orthorhombic Sr2Ga2Se5 [Ima2], at the lattice parameters of Sr2In2Se5 | GW (G0W0@r2SCAN) | calculated smallest direct gap: 0.772 eV
HfTiO4 [P-421m], +0.5% biaxial strain in the (001) plane | DFT-LDA | calculated smallest direct gap: 2.381 eV
orthorhombic InGaS3 [Cmc21], +2.4% (010) biaxial strain | HSE06+D3(BJ) | calculated smallest direct gap: 2.495 eV; vs measured: unstrained InGaS3 (P61): band gap = 2.73 eV (imaging spectroscopic ellipsometry)
trigonal Ca3Ga3Si2SbO14 [P321] | TM | calculated smallest direct gap: 3.909 eV